Computed values

Calculations on SnSr$_3$S$_4$ (Cmmm) with r2SCAN+rVV10 yield a bulk modulus of 56 GPa.

With DFT (r2SCAN), we obtain for the (023) surface of Zr5Rh (Cmcm) (remark: perhaps lowered by a distortion) a surface energy of 1.7 J/m2.

Calculations on the (11-3) surface of Sr3RuO6 (P21/c) with DFT (r2SCAN) yield a surface energy of 0.9 J/m2.

Calculations on MnLiRb$_2$H$_6$ (P-3m1) with DFT (r2SCAN) yield a mean energy to give off all its H2 of 0.96 eV per molecule and a mass that it can give off as H2 of 2.53 %.

With PBEsol+DMFT at 600 K with a fixed double counting, paramagnetic, we obtain for MoHf$_4$C$_4$ (I4/m) a paramagnet's gap by DMFT of 0.0 eV, a mass enhancement by DMFT of 1.08, an electronic heat capacity coefficient γ by DMFT, per formula unit of 9.3 mJ/(mol K²), a largest instantaneous local moment along one axis by DMFT of 1.77 μB and a paramagnet's largest lasting local moment along one axis by DMFT of 0.20 μB.

With DFT (r2SCAN), we obtain for the Co$_2$Re (210) surface (Fd-3m) a work function of 4.5 eV.

With PBEsol+DMFT at 600 K with a fixed double counting, paramagnetic, we obtain for GaFe (R-3m) a paramagnet's gap by DMFT of 0.0 eV, a largest instantaneous local moment along one axis by DMFT of 2.25 μB and a lasting local moment by DMFT of 1.65 μB.

Calculations on BeMgTe$_2$ (I-42d) with DFT (r2SCAN) yield a volume of 28 Å³/atom.

Calculations on ZnNiBa$_2$ (P6$_3$/mmc) (double counting: fixed, bands: r2scan, kelvin: 600) with r2SCAN+DMFT at 600 K with a fixed double counting, paramagnetic yield a paramagnet's gap by DMFT of 0.0 eV, a mass enhancement by DMFT of 1.04, an electronic heat capacity coefficient γ by DMFT, per formula unit of 5.6 mJ/(mol K²), a paramagnet's largest lasting local moment along one axis by DMFT of 0.03 μB and a largest instantaneous local moment along one axis by DMFT of 0.81 μB.

Measurements on InTe (Fm-3m) find a volume of 29.22 Å³/atom (diffraction). Calculations on tetragonal InTe with r2SCAN+rVV10 yield a volume of 32 Å³/atom.

When SiB3 (Imma) is measured, the band gap is 2.0 eV (diffuse reflectance). Calculations on SiB3 (Imma) with hybrid DFT (HSE06) yield a theoretical least direct gap of 2.22 eV.

Calculations on Hf3SnO8 (P1) with evGW0 from r2SCAN yield a least direct gap by evGW0 of 6.04 eV.

With DFT (r2SCAN), we obtain for SrPdSn3 (I4mm) a net magnetic moment of 0.0 μB/atom.

Calculations on NbTaC$_2$ (R-3m) with derived from VASP (r2SCAN) and from the RPA on formation and cohesion (on r2SCAN's orbitals) yield a disagreement between the RPA's formation energy and the functional's of 0.047 eV per atom.

With hybrid DFT (HSE06), we obtain for FeNa$_3$O$_3$ (P2$_1$/c) a theoretical band gap of 3.8 eV.

Calculations on Mo$_2$Hf$_2$C$_3$ (R-3m) with DFT (r2SCAN) yield a net magnetic moment of 0.0 μB/atom.

Calculations on orthorhombic MnYO$_3$ (Pnma) with DFT (r2SCAN) yield a shear modulus of 80 GPa and a Young's modulus of 208 GPa.

With DFT (r2SCAN), we obtain for Al$_3$Fe$_7$ (C2/m) a largest atomic moment of 2.69 μB, a magnetisation of 1.62 T, a size of the spin polarisation at Fermi level of 11 % and a lead of parallel spins over the best other order of 55 meV per magnetic atom.

Calculations on Hf5NbC6 (C2/m) with DFT (r2SCAN) yield a net magnetic moment of 0.0 μB/atom.

With r2SCAN+rVV10, we obtain for the Bi$_2$AgPt (01-11) surface (P-3m1) a work function of 4.3 eV.

Calculations on Mn$_3$VZr$_2$ (P6$_3$/mmc) with DFT (r2SCAN) yield a formation energy of -0.2 eV/atom.

Calculations on kyawthuite (BiSbO$_4$) (C2/c) with derived from our DFT code (r2SCAN) and from the RPA on the volume (on r2SCAN's orbitals) yield a shrinkage by the RPA of 1.3 %.

With DFT (r2SCAN), we obtain for MgIn2C2 (P-3m1) a density of 6.05 g/cm³, an energy above competing phases of 812 meV/atom and a cohesive energy of 3.60 eV/atom.

Calculations on FeMn$_3$ (Immm) with DFT (r2SCAN) yield a volume of 13 Å³/atom.